Computed values

orthorhombic Gd₂O₂Se₃ [Fmm2, no. 42] by DFT-r2SCAN → highest magnetic moment on any atom 6.85 μ_B, μ_0M 0.00 T, energy of the lowest non-ferromagnetic order relative to the ferromagnetic state -4 meV per magnetic atom
β-Sn [I41/amd] by DFT-r2SCAN → magnetization M 0.00 μ_B/atom
rhombohedral GaNbN₂ [R3m, no. 160] by HSE06+D3 → average volume per atom 10.7 Å3/atom
orthorhombic UWO₆ [Amm2, no. 38] by DFT-HSE06 → calculated band gap 3.33 eV
orthorhombic CeRu₂OsB₂ [Cmmm, no. 65] by r²SCAN+rVV10 → ρ 11.67 g cm⁻³, energy above the convex hull of competing phases 6 meV per atom, atomisation energy per atom 6.98 eV/atom, electronic density of states at the Fermi level N(E_F) 0.64 per eV per atom
orthorhombic CaYSi₂ [Pmn2₁, no. 31], (110) facet by DFT-r2SCAN → workfunction 3.42 eV
β-magnesium pyrophosphate by DFT-r2SCAN → average volume per atom 10.6 Å3/atom [experiment: volume 10.69 Å³/atom (diffraction)]
CaSnO3 [Pnma] by DFT-HSE06 → calculated band gap 4.19 eV [experiment: band gap 4.4 eV (orthorhombic perovskite)]
Li4Be2CO2 [R-3m] by DFT-r2SCAN → average volume per atom 7.2 Å3/atom
monoclinic Hf₈Cu₁₆Si₁₆H [Cm, no. 8], treated as non-magnetic by DFT-r2SCAN → ρ 8.50 g cm⁻³, atomisation energy per atom 4.99 eV/atom, electronic density of states at the Fermi level N(E_F) 0.275 per eV per atom
tetragonal HfPSe [P4/nmm, no. 129], (100) facet by DFT-r2SCAN → γ_surf 1.28 J/m²
Sc2Ir5GeB2 [P4/mbm] by DFT-r2SCAN → ΔH_f -0.84 eV/atom